First-principles data

Formula	Symmetry	Theory	ΔE$_{f}$ [eV atom⁻¹]	experiment
EuNi$_{5}$InAs$_{2}$	P4/mmm	DFT (r2SCAN)	-0.48	-
fct FePt	-	DFT (PBE)	-0.23	formation enthalpy -45.9 kJ/mol (give or take 0.02)